compound	symmetry	system	experimental value	method	calculated band gap [eV]
cubic BaTiO₃	-	optimization started from an orthorhombic Pmmm cell	band gap = 3.41 eV (thermal gap from high-temperature equilibrium conductivity (above 600 C), conductivity minimum vs PO2)	LDA	1.75
Zr3Ti4N7	C2/m	-	-	optB88-vdW	0.00
Sn2ZrTiO6	Amm2	-0.75% biaxial strain in the (001) plane	-	r²SCAN	2.21
wurtzite BN	-	-1% axial strain in the [0001] direction	unstrained BN (phase not stated): band gap = 6.4 eV (300 K, indirect)	PBE0@PBE	7.28
orthorhombic ZrPtSi	Pnma	under biaxial strain of +2.25% in the (001) plane	-	LDA	0.00
kesterite MgCu₂SnS₄	-	+0.75% axial strain in the [001] direction	MgCu2SnS4 (I-4): band gap = 1.55 eV (film, optical absorption)	PBEsol	0.34
tetragonal Hf₃ZrO₈	P4̄m2	under an applied pressure of 12 GPa	-	HSE06@PBE	6.33
anatase TiO2	I41/amd	-1.5% uniaxial strain along [001]	unstrained TiO2 (anatase, I41/amd): band gap = 3.2 eV	GW (G0W0@PBEsol)	3.54
tetragonal YInSnMoS₈	I4̄m2	under an applied pressure of 3 GPa	-	vdW-DF2	0.00
LaRhIn	P-62m	-	-	optB88-vdW	0.00
monoclinic HfZrTi₂Si₄	Pm	under biaxial strain of +1% in the (001) plane	-	PBEsol	0.00
cubic MgZr₃	Pm3̄m	-	-	PBEsol+SOC	0.00
InTe	-	two-dimensional crystal	-	r²SCAN	1.88
orthorhombic Ag₁₁CuSn₄	Pmm2	-	-	PBE	0.00
cubic CaTiO₃	Pm3̄m	-	CaTiO3 (Pnma): band gap = 3.4 eV (single crystal)	MS2	2.33
SrTi2SnO6	P4/mmm	-	-	PBEsol	1.48